Li₂₄CuZn₇P₄ (P3m1, no. 156) by PBEsol -> bulk elastic modulus 42 GPa
MgAl₂SnP₄ (I-4, no. 82) by r2SCAN -> ρ 2.95 g/cm³, decomposition energy (negative if stable) 13 meV/atom, cohesive energy (E_coh) 3.78 eV/atom
Ti₄GaGe (P-6, no. 174) by r2SCAN -> E_f -0.5 eV/atom
PbSi₃C₄ (P-43m, no. 215) by HSE06 -> computed direct gap E_g^dir 2.93 eV
Mg₁₁Zn₄VSe₁₆ (I4/mmm, no. 139) by r2SCAN -> ρ 4.79 g/cm³, decomposition energy (negative if stable) 100 meV/atom, cohesive energy (E_coh) 3.37 eV/atom, density of states at the Fermi energy 0.11 per eV per atom
Hf5Pt2Cu3In3Sn2 (Cm) by r2SCAN -> E_f -0.6 eV/atom
YPbGe (Cmcm, no. 63) by r2SCAN -> E_f -0.6 eV/atom
La₅YSc₄Al₅SiO₂₃N (C2, no. 5), site: La1 by an estimate of Ce³⁺'s light (PBEsol ΔSCF and a learned potential's force constants, scaled to measurement) -> estimated Ce³⁺ 5d–4f photoluminescence (PL) energy 1.71 eV